| Compound | Symmetry | Case | experimental value | Functional | Remark | Result |
|---|---|---|---|---|---|---|
| TaNbN2 | P-6m2 | superlattice, 1/1 stacking | - | rSCAN | - | density of states within about 0.4 eV of the Fermi level 0.073 states/eV per atom |
| α-Mg | - | - | - | DFT-PBE | - | density of states within about 0.4 eV of the Fermi level 0.403 states/eV per atom |
| Pt | - | - | - | DFT-PBE | doubtful: the average over energy may be far from the value at the Fermi level itself, and can even change the other way | density of states within about 0.4 eV of the Fermi level 1.525 states/eV per atom |
| In | I4/mmm | - | - | DFT-PBEsol | - | density of states within about 0.4 eV of the Fermi level 0.426 states/eV per atom |
| Mg2Ag2BiSb | P-4m2 | - | - | DFT-PBEsol | - | density of states within about 0.4 eV of the Fermi level 0.196 states/eV per atom; highest zone-centre vibration of the computed cell 193.0 cm⁻¹; energy of mixing from MgAgSb and MgAgBi in the F-43m structure 2.671 meV/atom |
| AlB2-type ZrB2 | - | - | - | DFT (LDA) | - | density of states within about 0.4 eV of the Fermi level 0.092 states/eV per atom |
| L12 Pt3Zn | Pm-3m | - | - | DFT-PBEsol | - | density of states within about 0.4 eV of the Fermi level 0.762 states/eV per atom; shear modulus (Hill average) 84.75 GPa; Young's modulus (Hill average) 228.2 GPa; highest zone-centre vibration of the computed cell 220.5 cm⁻¹; Poisson's ratio (Hill average) 0.346; longitudinal speed of sound in a polycrystal 4.406 km/s |
| Ti3Ru2Os | P-3m1 | - | - | DFT-PBEsol | - | density of states within about 0.4 eV of the Fermi level 0.263 states/eV per atom; shear modulus (Hill average) 123.3 GPa; Young's modulus (Hill average) 317.1 GPa; highest zone-centre vibration of the computed cell 293.0 cm⁻¹; energy of mixing from TiOs and TiRu in the Pm-3m structure -0.543 meV/atom; Poisson's ratio (Hill average) 0.286 |
| rock-salt ZrN | Fm-3m | - | ZrN (Fm-3m): plasma energy = 8.08 eV (film, Drude-Lorentz fit to a published dielectric function) | DFT-r2SCAN | - | density of states within about 0.4 eV of the Fermi level 0.320 states/eV per atom; Drude plasma energy (mean over directions) 8.927 eV; resistivity times mean free path, ρλ (mean over directions) 6.647 10⁻¹⁶ Ω m² |
| L12 TiAl3 | Pm-3m | - | - | DFT-PBE | - | density of states within about 0.4 eV of the Fermi level 0.545 states/eV per atom |
| γ-TiAl | P4/mmm | - | - | DFT-r2SCAN | - | density of states within about 0.4 eV of the Fermi level 0.793 states/eV per atom; Drude plasma energy (mean over directions) 4.980 eV; Drude plasma energy (in the basal plane) 5.172 eV; Drude plasma energy (along c) 4.572 eV; resistivity times mean free path, ρλ (mean over directions) 9.171 10⁻¹⁶ Ω m²; resistivity times mean free path, ρλ (in the basal plane) 8.548 10⁻¹⁶ Ω m² |
| LaPb3 | Pm-3m | - | - | rSCAN | - | density of states within about 0.4 eV of the Fermi level 0.575 states/eV per atom |
| LaYS2 | P4/mmm | - | - | PW91 | - | density of states within about 0.4 eV of the Fermi level 0.502 states/eV per atom |
| MoAu | Pm-3m | - | - | DFT-r2SCAN | - | density of states within about 0.4 eV of the Fermi level 1.301 states/eV per atom; energy of mixing from Mo and Au in the Im-3m structure 636.4 meV/atom |
| Ag | Fm-3m | - | shear modulus = 30 GPa (bulk), Young's modulus = 79 GPa (fcc), C11 = 124 GPa (A1, single crystal, 298 K, adiabatic), C12 = 93.4 GPa (single crystal, 293 K), C44 = 46 GPa (single crystal, 300 K) | DFT-PBEsol | - | density of states within about 0.4 eV of the Fermi level 0.301 states/eV per atom; shear modulus (Hill average) 35.22 GPa; Young's modulus (Hill average) 96.08 GPa; elastic constant C11 142.3 GPa; elastic constant C12 105.6 GPa; elastic constant C44 54.40 GPa |
| TaTi3C4 | Pm-3m | - | - | DFT-PBE | - | density of states within about 0.4 eV of the Fermi level 0.238 states/eV per atom; shear modulus (Hill average) 194.3 GPa; Young's modulus (Hill average) 471.6 GPa; highest zone-centre vibration of the computed cell 637.2 cm⁻¹; Poisson's ratio (Hill average) 0.213; longitudinal speed of sound in a polycrystal 8.501 km/s |